monoclinic Co$_{2}$CuNi [P2/m] by SevenNet-l3i5 (machine-learned potential) -> G$_{VRH}$ 77.79 GPa, modulus of elasticity (Hill average) 206.5 GPa, ν$_{VRH}$ 0.328, polycrystalline longitudinal elastic wave velocity v$_{l}$ 5.827 km s⁻¹, polycrystalline transverse sound velocity 2.951 km s⁻¹, Debye temperature from elastic wave velocities 440.7 K
In2MnNi [P4/mmm] by PW91 -> calculated band gap 0.00 eV
trigonal C$_{2}$Mo$_{2}$NbSi$_{2}$W [P3m1], m/n superlattice, m = 1, n = 1 by PET-OMat-S (machine-learned potential) -> C$_{44}$ 168.7 GPa, ν$_{VRH}$ 0.291, polycrystalline longitudinal elastic wave velocity v$_{l}$ 6.662 km s⁻¹, polycrystalline transverse sound velocity 3.619 km s⁻¹, Debye temperature from elastic wave velocities 512.1 K
tetragonal ordered Mg$_{0.5}$Zn$_{0.5}$S$_{0.25}$Se$_{0.25}$Te$_{0.5}$ [P4mm], m/n superlattice, m = 1, n = 1 by GGA-PBE -> formation energy -0.64 eV atom⁻¹
Au2Pd3 [Immm] by GGA-PBEsol (remark: doubtful: it includes the strain energy of another functional's geometry) -> formation energy -0.04 eV atom⁻¹
hcp Co [P6$_{3}$/mmc] by CHGNet 0.3.0 (machine-learned potential) -> mean atomic volume 10.9 Å^3/atom [expt.: volume = 11.08 Å³/atom (diffraction)]
ClZr, 2D form, two monolayers in the same orientation, chlorine above chlorine by PBE+D3(BJ) (remark: doubtful) -> N(E) within ~0.2 eV of E$_{F}$ 0.244 states/eV per atom
monoclinic H$_{2}$LaO$_{4}$Y [Pm], m/n superlattice, m = 1, n = 1 by mBJ -> calculated band gap 5.12 eV
In2TeSe, sheet, two layers, turned 180°, Se over Te by PBE+D3(BJ) -> a-axis lattice constant 4.153 Å, average distance from each atom to its closest neighbor 2.746 Å, height difference Δz between the highest and lowest atoms 14.83 Å, center-to-center interlayer distance 9.343 Å
Bi2S3, sheet, two layers, parallel, S over S by PBEsol+D3(BJ) -> electron affinity 5.14 eV
SSeZr, 2D form, double layer, interlayer rotation 180°, S–S eclipsed across the interface by HSE06@PBE -> calculated band gap 1.44 eV
tetragonal ordered Ba$_{0.5}$Sr$_{0.5}$ZrO$_{3}$ [P4/mmm] by GGA-PBE (remark: doubtful) -> hole eff. mass (directional harmonic avg.) 1.261 m₀